Q: What does MACE-MPA-0 (machine-learned potential) give for ordered YSc<sub>0.5</sub>In<sub>0.5</sub>N<sub>2</sub> (space group P4/mmm, #123) ((001)-plane biaxial strain: +1.5%)?
A: The total energy per atom referenced to zero strain is 6.076 meV/atom and the half-trace of the in-plane stress tensor (compression negative) is 4.559 GPa.

Q: What does HSE12s give for BAl<sub>2</sub>InN<sub>3</sub>P (space group Amm2, #38) (remark: doubtful: it includes the strain energy of another functional's geometry)?
A: The ΔH<sub>mix</sub> relative to BAl<sub>3</sub>N<sub>3</sub>P (Amm2) and BIn<sub>3</sub>N<sub>3</sub>P (Amm2) is -21.07 meV/atom.

Q: What does r2SCAN+SOC give for CaCuPtSi<sub>2</sub> (space group I-4m2, #119)?
A: The volume is 17 A^3/atom.

Task: estimate the MACE-MPA-0 (machine-learned potential) result for Ce<sub>2</sub>CuO<sub>4</sub> (space group Cmce, #64).
Answer: volume 14 A^3/atom

Task: estimate the PBEsol result for Mg4GeSe5 (space group I4/m).
Answer: heat of formation -1.0 eV per atom

Task: estimate the HSE06 result for Nb<sub>5</sub>Ir (space group Cmmm, #65).
Answer: heat of formation -0.3 eV per atom

Q: What does PET-OMAD-S (machine-learned potential) give for Mg<sub>3</sub>Zn<sub>3</sub>Se<sub>5</sub>Te (space group P3m1, #156)?
A: The elastic stiffness c44 is 14.55 GPa, the Poisson's ratio (Voigt–Reuss–Hill average) is 0.346, the longitudinal wave velocity of the polycrystalline aggregate is 4.136 km s⁻¹, the polycrystalline transverse sound velocity is 2.008 km s⁻¹ and the θ<sub>D</sub> from elastic constants is 229.2 K.

Q: What does optB88-vdW give for LiCuSc<sub>2</sub>Se<sub>4</sub> (space group I-42m, #121) (remark: without LO-TO splitting)?
A: The highest-frequency Γ mode without LO–TO splitting is 324 1/cm.

Task: estimate the r2SCAN result for ZrGe<sub>2</sub>C<sub>3</sub> (space group Imm2, #44) (remark: without LO-TO splitting).
Answer: highest-frequency Γ mode without LO–TO splitting 717 1/cm

Task: estimate the vdW-DF3-opt1 result for NbCr<sub>2</sub>C<sub>2</sub> (space group R-3m, #166).
Answer: volume 10 A^3/atom

Task: estimate the LAK result for FeNi<sub>2</sub>HgN (space group P4/mmm, #123) (constrained to the FeNi<sub>2</sub>ZnN lattice).
Answer: mean density of states in a window of roughly ±0.2 eV centred on E<sub>F</sub> 0.375 states/eV per atom, spin polarization P close to the Fermi level -20.12 % and maximum spin magnetic moment on a single atom 2.696 μ_B

Q: What does HSE06+D3(BJ) give for ordered HfTe<sub>2.5</sub>Se<sub>0.5</sub> (space group Pm, #6)?
A: The mean density of states in a window of roughly ±0.4 eV centred on E<sub>F</sub> is 0.222 states/eV per atom and the ΔH<sub>mix</sub> relative to HfSe<sub>3</sub> (P21/m) and HfTe<sub>3</sub> (P21/m) is 6.910 meV/atom.

Task: estimate the LDA result for Bi<sub>4</sub>Sb<sub>2</sub>S<sub>3</sub> (space group P-3m1, #164).
Answer: lowest ω<sub>opt</sub>(Γ) (< 0 if imaginary) 20.94 1/cm

Task: estimate the r2SCAN result for Sn3Se4 (space group C2/m).
Answer: lowest ω<sub>opt</sub>(Γ) (< 0 if imaginary) 48.12 1/cm

Q: What does r2SCAN give for NbMoRhAl (space group P4mm, #99)?
A: The volume is 15 A^3/atom.

Task: estimate the HSE06 result for RhPt<sub>2</sub>Zn (space group Cmmm, #65).
Answer: volume 14 A^3/atom

Task: estimate the HISS result for ordered HfTa<sub>0.5</sub>Nb<sub>0.5</sub>Si<sub>0.5</sub>Ge<sub>0.5</sub> (space group C2/c, #15).
Answer: volume 18 A^3/atom

Q: What does HSE06 give for SiGe<sub>4</sub>C (space group P3m1, #156) (at 6 gigapascals)?
A: The volume is 18 A^3/atom.

Q: What does BLYP give for Sr<sub>3</sub>MgO (space group Pm-3m, #221)?
A: The heat of formation is -1.2 eV per atom.

Q: What does HSE06 give for CuAg (space group Pmmn, #59) (remark: without LO-TO splitting)?
A: The highest-frequency Γ mode without LO–TO splitting is 187 1/cm.

Task: estimate the r2SCAN result for HgInAt<sub>4</sub> (space group I-4, #82).
Answer: heat of formation -0.5 eV per atom

Q: What does r2SCAN give for ordered Cs<sub>0.2</sub>K<sub>0.8</sub>H (space group C2/m, #12) ((001)-plane biaxial strain: -1.5%)?
A: The total energy per atom referenced to zero strain is 1.028 meV/atom and the half-trace of the in-plane stress tensor (compression negative) is -0.458 GPa.

Q: What does PET-OMAD-S (machine-learned potential) give for MgO (space group P6<sub>3</sub>/m, #176)?
A: The volume is 14 A^3/atom.
As measured, MgO (Fm-3m) has a volume of 9.44 Å³/atom (diffraction).

Task: estimate the r2SCAN result for InGaAlN3 (space group P3m1) (at 5 GPa).
Answer: volume change -2.670 %

Q: What does r2SCAN+D3(BJ) give for 3R-MoSe<sub>2</sub> (uniaxial strain ∥ [11-20]: +1.5%)?
A: The lowest ω<sub>opt</sub>(Γ) (< 0 if imaginary) is 169.5 1/cm.

Task: estimate the PBEsol result for PtNiSi (space group P4<sub>2</sub>/mmc, #131).
Answer: resistivity ρ at 300 K 8 micro-ohm cm
As measured, PtNiSi (P-62m) has a resistivity of 273 μΩ cm (polycrystal, 300 K, four-probe).

Task: estimate the HSE06 result for Sc2PdCuAl4 (space group Amm2).
Answer: heat of formation -0.7 eV per atom

Q: What does PET-MAD-S 1.6 (machine-learned potential) give for hexagonal YKPo2 (space group P63/mmc)?
A: The elastic stiffness c44 is 17.68 GPa, the Poisson's ratio (Voigt–Reuss–Hill average) is 0.266, the longitudinal wave velocity of the polycrystalline aggregate is 2.961 km s⁻¹, the polycrystalline transverse sound velocity is 1.671 km s⁻¹ and the θ<sub>D</sub> from elastic constants is 165.2 K.

Q: What does MACE-MPA-0 (machine-learned potential) give for Zr<sub>2</sub>CSn (space group R-3m, #166)?
A: The lowest ω<sub>opt</sub>(Γ) (< 0 if imaginary) is 90.43 1/cm.

Q: What does AK13 give for RbLiGeF6 (space group P312)?
A: The mean clamped-ion dielectric constant is 1.765, the directionally averaged long-wavelength refractive index is 1.329 and the birefringence (n<sub>e</sub> − n<sub>o</sub>) is 0.000.

Q: What does LMBJ give for Al<sub>4</sub>GeHfO<sub>10</sub> (space group Amm2, #38) (at 10 gigapascals)?
A: The calculated electronic band gap is 6.6 eV.

Task: estimate the PBEsol+DMFT result for HfRu<sub>2</sub>Si<sub>2</sub> (space group I4/mmm, #139).
Answer: max. long-lived d moment (PM state) 0.000 μ_B, highest instantaneous on-site magnetic moment of the d electrons 1.411 μ_B and quasiparticle mass renormalization 1.066